With HSE06 hybrid DFT, we obtain for cubic MgNi2Sn in Fm-3m, cubic a theoretical band-gap energy of 0.00 eV.
Calculations on trigonal B2GaNP2 in P3m1, trigonal with r2SCAN meta-GGA yield a softest optical mode frequency at q = 0 (negative if unstable) of 147.2 cm⁻¹ and a basal-plane (⊥ c) lattice thermal conductivity at T = 300 K of 152.2 W m⁻¹ K⁻¹.
Calculations on cubic CuMoNbZr in F-43m, cubic with MACE-MPA-0 (machine-learned potential) (remark: without LO-TO splitting) yield an ω_max(Γ) of 183 cm⁻¹.
With DFT-LDA, we obtain for cubic C6Li2N6RuZn in Fm-3m, cubic a conduction-band effective mass of 0.85 m_e.
Calculations on tetragonal CdN2Si in I-42d, tetragonal with r2SCAN50 yield a theoretical minimum direct band gap of 6.567 eV.
Calculations on orthorhombic Ti3Y in Cmcm, orthorhombic (fixed ScTi3 cell) with r2SCAN+SOC yield an average DOS within approximately ±0.2 eV of the Fermi level of 0.863 states/eV per atom.
With BEEF-vdW, we obtain for cubic AuLi2Si in F-43m, cubic (fixed Li2AuGe cell) an average DOS within approximately ±0.2 eV of the Fermi level of 0.285 states/eV per atom, a mean Fermi velocity ⟨v_F⟩ of 8.996 10⁵ m/s, an intraband plasma frequency ω_p (isotropic average) of 6.411 eV and a direction-averaged resistivity scaling figure of merit (ρ_0λ) of 11.33 10⁻¹⁶ Ω m².
With r2SCAN+D3(BJ), we obtain for CaMgBiCl in R-3m a hole effective mass (harmonic mean over directions) of 0.345 m_e.
With DFT (PBEsol), we obtain for monoclinic AlInLa2O6 in P2_1/c, monoclinic a softest optical mode frequency at q = 0 (negative if unstable) of 86.52 cm⁻¹, a mean electronic dielectric constant ε_∞ of 4.784 and a mean long-wavelength refractive index of 2.187.
With BEEF-vdW, we obtain for tetragonal Ir4Mg3Nb in P4/mmm, tetragonal a volume per atom of 15.5 Å³/atom.
Calculations on trigonal PtS2Te2Ti in P3m1, trigonal (fixed SnPtS2Te2 cell) with rVV10 yield a softest optical mode frequency at q = 0 (negative if unstable) of -146.4 cm⁻¹.
Calculations on tetragonal RhSnSr in P4/nmm, tetragonal with r2SCAN meta-GGA yield a ΔH_f of -0.68 eV/atom.
With PET-OMat-S (machine-learned potential), we obtain for SnGe7 in I-42m a volume per atom of 25.4 Å³/atom.
Calculations on tetragonal CaGePd2Si in I4mm, tetragonal with BLYP yield a volume per atom of 19.6 Å³/atom.
With PET-OMat-S (machine-learned potential), we obtain for cubic CaInLaSn in F-43m, cubic a softest optical mode frequency at q = 0 (negative if unstable) of 98.97 cm⁻¹.
With GAM, we obtain for hexagonal CdPRb in P6_3/mmc, hexagonal a softest optical mode frequency at q = 0 (negative if unstable) of 32.85 cm⁻¹.
Calculations on trigonal InLuO8W2 in P-3m1, trigonal with HSE06 hybrid DFT yield a density ρ of 5.525 g/cm^3, a mean nearest-neighbour distance of 1.906 Å, a cell length a of 5.971 Å, a unit cell dimension c of 7.646 Å and an average Lu-site bond length (6 nearest neighbors) of 2.205 Å.
Calculations on Sn4Ge3Pb2Si in R3m with rev-vdW-DF2 (remark: doubtful: the cell and its end members may not have kept one structure) yield a formation energy referenced to the R3m phases of Sn4Ge3Si3 and Sn4Ge3Pb3 of 52.61 meV per atom.
Calculations on VCrNi8 in P4/m (-2.4% biaxial strain in the (001) plane) with SevenNet-0 (machine-learned potential) yield an E_strained − E_unstrained of 7.570 meV per atom and a half-trace of the in-plane stress tensor (compression negative) of -5.122 GPa.
Calculations on rhombohedral K2NbO6Ta in R3, rhombohedral with PET-OMAD-S (machine-learned potential) yield a volume per atom of 15.1 Å³/atom.
Calculations on YZr2N3 in I4/mmm (+0.5% biaxial strain in the (001) plane) with SevenNet-0 (machine-learned potential) (remark: without LO-TO splitting) yield an ω_max(Γ) of 469 cm⁻¹.
With r2SCAN+D3(BJ), we obtain for tetragonal BeCdSe2 in P-4m2, tetragonal (biaxially strained by +1% in the (001) plane) a volume per atom of 22.3 Å³/atom.
Calculations on monoclinic CdMg4S6Zn in C2/m, monoclinic (at 10 GPa) with r2SCAN meta-GGA yield a cell length a of 18.55 Å, a length of lattice vector b of 3.578 Å, a unit cell dimension c of 6.209 Å, a density ρ of 3.994 g/cm^3, a mean nearest-neighbour distance of 2.513 Å and a shortest bond length from Zn to its first coordination sphere of 2.500 Å.
With DFT (PBEsol), we obtain for BeZn2S2Se in I-4m2 a bulk modulus of 80 GPa.
With DFT (PBEsol), we obtain for tetragonal MgO2Sr in P4/nmm, tetragonal a softest optical mode frequency at q = 0 (negative if unstable) of 63.61 cm⁻¹, a mean electronic dielectric constant ε_∞ of 3.665, a mean long-wavelength refractive index of 1.915 and an extraordinary minus ordinary refractive index of 0.072.
Calculations on monoclinic Ag8Au2InSb in C2/m, monoclinic with DFT (PBEsol) (remark: doubtful) yield an average DOS within approximately ±0.4 eV of the Fermi level of 0.248 states/eV per atom and a formation energy referenced to the Cmmm phases of AuAg4In and AuAg4Sb of -2.527 meV per atom.
Calculations on MgHgTe2 in Amm2 with HSE06 hybrid DFT yield a volume per atom of 34.9 Å³/atom.
Calculations on cubic AuPdTi2 in Fm-3m, cubic with HSE06 hybrid DFT yield a softest optical mode frequency at q = 0 (negative if unstable) of -88.50 cm⁻¹.
Calculations on CaGaAsO in P63mc with DFT-LDA (remark: doubtful: it includes the strain energy of another functional's geometry) yield a ΔH_f of -1.78 eV/atom.
With r2SCAN meta-GGA, we obtain for triclinic As8Ge4MgZn3 in P1, triclinic (fixed MgZn3Si4As8 cell) a theoretical minimum direct band gap of 0.883 eV.
With DFT (PBEsol), we obtain for Ba2NiCuAs2 in P-6m2 a ν_VRH of 0.279, a longitudinal wave velocity of the polycrystalline aggregate of 4.117 km s⁻¹, a transverse wave speed c_T in a polycrystalline solid of 2.280 km s⁻¹ and a Θ_D (elastic) of 263.6 K.
Calculations on tetragonal FeSi2 in P4/mmm, tetragonal (biaxially strained by -2.4% in the (001) plane) with MS2 yield a volume per atom of 11.8 Å³/atom. Experiment gives unstrained FeSi2 (P4/mmm) a volume of 12.88 Å³/atom (diffraction).